[r²SCAN] Cu2BaO2 (I41/amd, No. 141): volume = 16.5 Å³ per atom [measured: volume = 16.48 Å³/atom (diffraction)]
[r2SCAN+rVV10] CeLi2N2 (P-3m1, No. 164), (0001) face: ionization potential = 2.86 eV